First-principles data

formula & symmetry & system & method & remark & result & lab value \\
\hline
Ca$_3$SiS & P3m1, No. 156 & - & WC & - & m$_e$* 0.41 mₑ & - \\
clinopyroxene MgGeO3 & C2/c & on the lattice of MgSiO3 & optB88-vdW & doubtful & harmonic average of the effective mass of holes over crystal directions 2.961 mₑ & - \\
AuCl (gold(I) chloride) & - & two-dimensional (2D) nanosheet, constrained to the AuBr lattice & PBE & - & electron affinity 3.59 eV & - \\
demicheleite-(Br) (BiSBr) & Pnma & - & PBE+D3(BJ) & - & lattice parameter along the a axis 8.154 Å; length of lattice vector b 4.054 Å; lattice parameter c 9.731 Å; theoretical density 6.628 g cm⁻³; mean nearest-neighbour distance 2.769 Å; minimum first-shell distance around Bi 2.630 Å & a = 8.02, b = 4.01, c = 9.7 Å (diffraction, on the paper's own axes), density = 6.83 g/cm³ (298 K, X-ray) \\
Sb$_2$Se$_3$ (antimony selenide) & Pnma, No. 62 & - & HSE06@PBE & doubtful: the k-points may have missed a band edge, or a crossing of bands & calculated band gap E$_g$ 1.24 eV & band gap = 1.2 eV (orthorhombic) \\
A-type yttrium oxide & P-3m1, No. 164 & (10-10) biaxial strain, ε = +2% & HSE06@PBE & - & calculated minimum direct energy gap 6.188 eV & unstrained Y2O3 (Ia-3): band gap = 5.6 eV (approximate) \\
L12-ordered FeAu$_3$ & - & - & PBEsol & not the ground state; doubtful & average Fermi velocity 2.010 10⁵ m/s & - \\
Sr$_2$TiN$_2$Br$_2$ & I4/mmm, No. 139 & pressurized to 10 GPa & PBEsol & - & lattice parameter along the a axis 4.013 Å; lattice parameter c 14.73 Å; theoretical density 5.753 g cm⁻³; mean nearest-neighbour distance 2.353 Å; minimum first-shell distance around Sr 2.546 Å; maximum first-shell Sr–neighbour separation r$_{max}$ 2.546 Å & - \\